## Nb2MoRu in Fm-3m
r2SCAN meta-GGA results
volume per atom: 16.2 Å3/atom

## MgGeN2O8 in C2/m
MACE-MPA-0+D3(BJ) (machine-learned potential) results
remark: doubtful: it relaxed to a cell whose proportions differ from the given one's by over 8%; without LO-TO splitting
highest Γ-point phonon frequency: 1468 cm⁻¹

## LuAuSi in P63/mmc
DFT (PBEsol) results
bulk modulus B0: 113 GPa

## Al5BN6 in P31m, under uniaxial strain of +3% in the [0001] direction
HSE06 hybrid DFT results
calculated band gap: 5.87 eV

## Ag4S3O3 in P1
r2SCAN meta-GGA results
enthalpy of formation: 0.12 eV per atom

## Ba2LaTaO6 in R-3, (0001)-plane biaxial strain: -2%
vdW-DF2 results
volume per atom: 17.0 Å3/atom

## AlInN2 in Pmn2_1
sX-LDA results
calculated band gap: 1.77 eV
lab value: Al0.5In0.5N (alloy, wurtzite, P63mc): optical gap 2.56 eV (film, sputtered on sapphire, degenerate n-type 10^20-10^21 cm-3, Burstein-Moss shifted)

## ZrTi2Al4 in I4/mmm
HSE06 hybrid DFT results
elastic stiffness constant C33: 211.2 GPa
elastic stiffness constant C44: 74.54 GPa
Poisson's ratio from the Hill-averaged bulk and shear moduli: 0.229
polycrystalline longitudinal elastic wave velocity vl: 7.414 km s⁻¹
polycrystalline shear wave velocity: 4.396 km s⁻¹
Debye characteristic temperature from elastic data: 562.7 K

## TiZrNi in I4mm
vdW-DF3-opt2 results
volume per atom: 16.2 Å3/atom

## Mg6AgZn in I4/mmm
DFT (PBEsol) results
remark: without LO-TO splitting
highest Γ-point phonon frequency: 243 cm⁻¹

## InGa2AlP4 in P-42m, (001)-plane biaxial strain: +1%, cell clamped out of plane
HSE06 hybrid DFT results
calculated band gap: 2.13 eV

## HfGe3O8 in C2/m
DFT (PBEsol) results
remark: without LO-TO splitting
highest Γ-point phonon frequency: 801 cm⁻¹

## Na2Cs in P6_3/mmc
DFT (PBEsol) results
lowest optical phonon frequency at Γ (imaginary shown as negative): 24.10 cm⁻¹

## ε-molybdenum trioxide
rVV10 results
volume per atom: 12.9 Å3/atom
lab value: MoO3 (Pnma): volume 12.68 Å³/atom (diffraction)

## fluorite-type cobalt disilicide in Fm-3m, (111)-plane biaxial strain: -1%
DFT-LDA results
average DOS within approximately ±0.2 eV of the Fermi level: 0.333 states/eV per atom
average Fermi velocity: 7.594 10⁵ m/s
direction-averaged Drude plasma frequency: 6.604 eV
free-carrier plasma energy in the ab plane: 6.636 eV
c-axis Drude plasma frequency: 6.539 eV
ρ × λ (directional average): 9.069 10⁻¹⁶ Ω m²
lab value: unstrained CoSi2 (Fm-3m): plasma energy 5.8 eV (optical)

## silver gallium telluride in I-42d
HSE06 hybrid DFT results
enthalpy of formation: -0.40 eV per atom
lab value: formation enthalpy -119.6 kJ/mol (298 K, EMF)

## In5Sb3Te3 in Pmm2
DFT (PBEsol) results
frequency of the highest optical mode at Γ in the computed cell: 183.1 cm⁻¹

## MgHg6Te7 in R3m, under uniaxial strain of +1.6% in the [0001] direction
r2SCAN meta-GGA results
mean transverse normal strain: -0.434 %

## Hg2Mg2STe2Se in Amm2
Hartree-Fock+SOC results
volume per atom: 31.8 Å3/atom

## MgPt2 in P-62m
PET-OMAD-S (machine-learned potential) results
volume per atom: 15.2 Å3/atom

## Sr3Sc2Cu2O5S2 in I4/mmm, on the lattice of Sr3Sc2Cu2O5Se2
DD-PBE0 results
calculated band gap: 3.00 eV
lab value: Sr3Sc2Cu2O5S2 (I4/mmm): band gap 3.14 eV (undoped)

## MoPd in Pmma
r2SCAN meta-GGA results
volume per atom: 15.0 Å3/atom

## InFeVBr6 in P312
DFT (PBEsol) results
remark: not the ground state
polycrystalline shear wave velocity: 1.381 km s⁻¹
Debye characteristic temperature from elastic data: 149.8 K

## Ba2AgSbO6 in I4/m
r2SCAN meta-GGA results
enthalpy of formation: -1.90 eV per atom